Calculated properties

tetragonal MnFeCoNi (I-4m2, #119) by LDA => atomic volume 10.0 Å^3/atom
trigonal ZrTaGaC (P-3m1, #164), ordering with P-3m1 symmetry, 0% of pairs unlike by PET-OMat-S (machine-learned potential) => atomic volume 15.6 Å^3/atom
hexagonal PdS (palladium sulfide) (P6₃/mmc, #194), +2% (0001) biaxial strain by PBEsol => atomic volume 16.0 Å^3/atom [measured: unstrained PdS (P42/m): volume 17.07 Å³/atom (diffraction)]
orthorhombic CrTe₂ (chromium ditelluride) (Pnnm, #58) by PET-OMat-S (machine-learned potential) (remark: not the ground state) => atomic volume 24.7 Å^3/atom